Benchmark for GdNi5 (P6/mmm)

Density: measured: 9.07 g/cm³ (CaCu5 type, X-ray density from lattice constants) | calculated: DFT-r2SCAN 9.35 g/cm³; DFT-PBEsol 9.517 g/cm³
Net moment: measured: 1.087 μB (saturation moment per atom, polycrystal, 2 K, SQUID magnetometry up to 7 T); 1.033 μB (saturation moment per atom) | calculated: PBEsol+U 0.937 μB/atom; rSCAN 1.466 μB/atom; DFT-r2SCAN 0.865 μB/atom; LDA+U 0.987 μB/atom; TPSS 1.415 μB/atom; DFT-PBEsol 1.373 μB/atom; WC 1.369 μB/atom
Lattice constant a: measured: 4.906 Å; 4.91 Å (Zn5Ca type) | calculated: DFT-PBEsol 4.825 Å